Calculated properties

InGa3N4 [P3m1], O substituting for N (site 1 of 4), 1 in 16 / PBEsol / a: 3.255 Å / c-axis lattice parameter: 10.79 Å / average bond length at the dopant site (4 nearest neighbors): 2.095 Å / ΔV/V (per-atom volumes): 0.306 %
KNbO<sub>3</sub> (potassium metaniobate) [#6], under +2.25% of biaxial strain in the (001) plane / LDA (remark: doubtful) / a: 3.889 Å; vs experiment: KNbO3 (Pm): a = 4.05, b = 3.992, c = 4.021 Å (nanostructure, on the paper's own axes)
SnGe<sub>2</sub>SeTe<sub>2</sub> [#8], substitutional gold on the germanium site (Au<sub>Ge</sub>) (site 1 of 2), 1 in 8 / r2SCAN / a: 7.895 Å / b: 4.189 Å / c-axis lattice parameter: 10.33 Å / average bond length at the dopant site (6 nearest neighbors): 3.041 Å / ΔV/V (per-atom volumes): 0.293 %
MgZnO2 [Cm], under +3% of biaxial strain in the (11-20) plane / PBEsol / a: 5.828 Å / b: 3.174 Å / c-axis lattice parameter: 5.284 Å
InGaAl2N4 [P-42m], Mg substituting for In, 1 in 4 / PBE / a: 4.572 Å / c-axis lattice parameter: 4.589 Å / average bond length at the dopant site (4 nearest neighbors): 2.059 Å / ΔV/V (per-atom volumes): -1.235 %
HfO<sub>2</sub> (hafnium(IV) oxide) [#61], substitutional zirconium on the hafnium site (Zr<sub>Hf</sub>), 6.25% Zr / r2SCAN / a: 5.165 Å / b: 5.295 Å / c-axis lattice parameter: 10.15 Å / average bond length at the dopant site (7 nearest neighbors): 2.157 Å / ΔV/V (per-atom volumes): 0.143 %
BaFe<sub>2</sub>S<sub>4</sub> [#87] / LDA / a: 7.264 Å / c-axis lattice parameter: 4.947 Å / ρ<sub>calc</sub>: 4.800 g/cc / mean nearest-neighbour (NN) spacing: 2.242 Å / minimum interatomic distance: 2.085 Å
LaSO [#64] / PBE / a: 13.34 Å / b: 5.958 Å / c-axis lattice parameter: 5.953 Å / ρ<sub>calc</sub>: 5.250 g/cc / mean nearest-neighbour (NN) spacing: 2.304 Å / minimum interatomic distance: 2.119 Å; vs experiment: a = 13.215, b = 5.943, c = 5.938 Å (diffraction, on the paper's own axes)